{"compound": "ordered RbBa0.5Sr0.5Sb", "space_group": "P-4m2", "method": "DD-r2SCANH", "calculated smallest direct gap [eV]": 2.151}
{"compound": "TaRhPb", "space_group": "F-43m", "method": "PBEsol0", "calculated smallest direct gap [eV]": 2.800}
{"compound": "orthorhombic LaGaO3", "space_group": "Pnma", "system": "+1.5% biaxial strain in the (001) plane", "measured": "unstrained LaGaO3 (Pnma): band gap 4.4 eV", "method": "optB86b-vdW", "calculated smallest direct gap [eV]": 3.682}
{"compound": "Cs2GeCl5I", "space_group": "I4mm", "method": "HSE06", "calculated smallest direct gap [eV]": 2.204}
{"compound": "BeCdZn2Se4", "space_group": "R3m", "method": "MGGAC", "calculated smallest direct gap [eV]": 2.367}
{"compound": "BaHBrCl", "space_group": "Pm", "system": "at 4 GPa", "method": "HISS+SOC", "calculated smallest direct gap [eV]": 6.909}
{"compound": "MgB2GeN4", "space_group": "I-42m", "system": "+2.4% uniaxial strain along [100], other dimensions held", "method": "GW (G0W0@HSE06)", "calculated smallest direct gap [eV]": 4.753}
{"compound": "ordered K0.5Na0.5AuSe", "space_group": "Amm2", "method": "DD-r2SCANH", "calculated smallest direct gap [eV]": 3.530}
{"compound": "K2NiF4-type TiSr2O4", "system": "under biaxial strain of +1.5% in the (110) plane", "method": "DSH", "calculated smallest direct gap [eV]": 4.894}
{"compound": "ordered PbCdSe1.5Te0.5", "space_group": "Pm", "method": "HSE06", "calculated smallest direct gap [eV]": 1.954}
{"compound": "ordered Cd0.5Hg0.25Mg0.25S", "space_group": "Pmm2", "method": "r2SCAN+D3(BJ)+SOC", "calculated smallest direct gap [eV]": 1.449}
{"compound": "Mg3BN3", "space_group": "P4/mmm", "method": "rMS-RPBEl", "calculated smallest direct gap [eV]": 0.628}